Calculated properties

MgLaNiSi2 [I-4m2] by PBEsol -> DOS within ~0.2 eV of EF 0.291 states/eV per atom, isotropic shear modulus μ (Hill approximation) 64.01 GPa, VRH-averaged elastic modulus E 158.2 GPa, elastic stiffness constant C11 163.9 GPa, elastic stiffness constant C12 72.71 GPa, elastic stiffness constant C13 63.14 GPa
thortveitite (scandium disilicate) by HSE06 -> V/N 11.5 Å³/atom; vs experimental value: volume = 11.47 Å³/atom (diffraction)
Li2ThBr6 [P-31m] by MACE-MPA-0+D3(BJ) (machine-learned potential) -> elastic stiffness constant C44 4.10 GPa, ν_VRH 0.276
Rb2Cd2H4ClF [I4/mmm] by SG4 -> DOS within ~0.2 eV of EF 0.070 states/eV per atom
lithium stannate (Li2SnO3) [Cmc21] by HSE06 -> computed smallest direct gap 3.786 eV
ScCoFeGe2 [I-4m2], biaxially strained by -1.5% in the (001) plane by HSE06 (remark: without LO-TO splitting) -> highest phonon wavenumber at q = 0 (without LO–TO splitting) 373 cm⁻¹
lithium zinc phosphate (LiZnPO4) [I-4], -1% uniaxial strain parallel to [100] by r²SCAN -> elastic strain energy 0.208 meV atom⁻¹, applied uniaxial stress (σ > 0 for tension) -0.558 GPa
MnP-type palladium monosilicide by HSE06 -> V/N 14.6 Å³/atom; vs experimental value: volume = 14.65 Å³/atom (diffraction)
ZrAuAl [P63mc] by r²SCAN -> DOS within ~0.2 eV of EF 0.265 states/eV per atom, polarization-averaged intraband plasma energy 1.953 eV, ab-plane unscreened plasma frequency 2.133 eV, ωp ∥ c 1.530 eV, ρ × λ (directional average) 43.83 10⁻¹⁶ Ω m², in-plane ρλ product 41.92 10⁻¹⁶ Ω m²
Sr2PtAu [P4/mmm] by r²SCAN -> in-plane ρλ product 15.51 10⁻¹⁶ Ω m², ρλ along the c-axis 17.31 10⁻¹⁶ Ω m²
Ca2Pd3Si [R-3m] by PBEsol -> enthalpy of formation -0.83 eV atom⁻¹
ordered Ba0.5Sr0.5As [P-6m2] by r²SCAN (remark: without LO-TO splitting) -> highest phonon wavenumber at q = 0 (without LO–TO splitting) 204 cm⁻¹